First-principles data

Task: estimate the HSE result for neutral Va_La (next to 4 Bi and 8 La) in intermetallic La6AlBi (P4/mmm) (relative to the pure elements, supercell of 32 atoms) (remark: doubtful: it includes the strain energy of another functional's geometry).
Answer: E_f 1.0 eV

Q: What does HSE give for neutral Va_Ag (site 1 of 2) in silver sulfide AgS2 (P2/c) (24-atom host supercell, Ag-rich regime) (remark: doubtful: it includes the strain energy of another functional's geometry)?
A: The E_f is 1.9 eV.

Q: What does PET-MAD-S 1.6 (machine-learned potential) give for Ge3SeTe2 (P3m1)?
A: The E_f is -0.1 eV/atom.

Task: estimate the rev-vdW-DF2 result for intermetallic CaScTiPt2(100) (I-4m2) (film thickness 8.7 Å).
Answer: E_vac − E_F 3.4 eV

Q: What does HSE give for the (100) surface of tetragonal zircon BiVO4 (I41/amd) (7.3 Å film)?
A: The calculated minimum vertical band gap is 4.468 eV.

Q: What does rev-vdW-DF2 give for a neutral Te-on-Tl antisite in TlAsTe2 (R3m) (28-atom cell)?
A: The calculated highest occupied to lowest unoccupied eigenvalue gap is 0.000 eV.

Q: What does AM05 give for Zr_Ru in B20 RuGe (site fraction 1/16) (remark: doubtful)?
A: The net spin magnetisation per cell is 0.106 μ_B and the largest local spin magnetic moment μ_spin is 0.013 μ_B.

Measurements on CdZn3O4 (alloy, P63mc) find a band gap of 2.46 eV (film, near-band-edge luminescence).
Q: What does LDA give for As substituting for O (site 1 of 4) in CdZn3O4 (P21) (1 in 16)?
A: The calculated largest spacing between adjacent energy levels near the Fermi level is 0.338 eV and the calculated highest occupied to lowest unoccupied eigenvalue gap is 0.000 eV.

Task: estimate the HSE result for Pd substituting for Co in Ir7Co (Fm-3m) (1 in 4).
Answer: density of states within about 0.4 eV of the Fermi energy 0.630 states/eV per atom, DOS spin polarization near E_F -2.35 % and largest local spin magnetic moment μ_spin 2.445 μ_B

Task: estimate the HSE result for the palladium platinum antimonide PdPtSb2 (P-3m1).
Answer: density of states within about 0.4 eV of the Fermi energy 0.393 states/eV per atom

Task: estimate the LDA result for intermetallic Ir2RhAl8(001) (Immm) (film thickness 17.1 Å).
Answer: E_vac − E_F 4.6 eV

Q: What does HSE give for Sr6AlGa3As8 (P1)?
A: The density is 4.634 g/cc, the mean NN distance is 2.684 Å, the lattice constant a is 6.834 Å, the b lattice parameter is 8.584 Å, the c lattice constant is 8.586 Å and the mean interatomic distance between gallium and its 4 nearest neighbouring atoms is 2.511 Å.

Q: What does r²SCAN give for the hafnium tantalum antimonide Hf3TaSb4 (R3)?
A: The density of states within about 0.4 eV of the Fermi energy is 0.370 states/eV per atom, the isotropic shear modulus μ (Hill approximation) is 62.16 GPa, the E_VRH is 160.2 GPa, the Poisson's ratio (Hill) is 0.288, the longitudinal acoustic velocity (polycrystalline average) is 4.236 km s⁻¹ and the aggregate shear-wave velocity V_S is 2.310 km s⁻¹.

Task: estimate the GGA-PBEsol result for the (0001) surface of Ru3Co (P63/mmc) (6.2 Å film).
Answer: mean NN distance 2.515 Å, film thickness (nucleus to nucleus) 4.083 Å and shortest interatomic contact 2.465 Å

Q: What does GGA-PBEsol give for neutral Va_In in yttrium indium oxide Y6In2O (Fm-3m) (supercell of 36 atoms)?
A: The density of states within about 0.4 eV of the Fermi energy is 0.928 states/eV per atom.

Q: What does HSE give for the titanium silver sulfide Ti3Ag3S8 (R-3m)?
A: The density of states within about 0.4 eV of the Fermi energy is 0.247 states/eV per atom.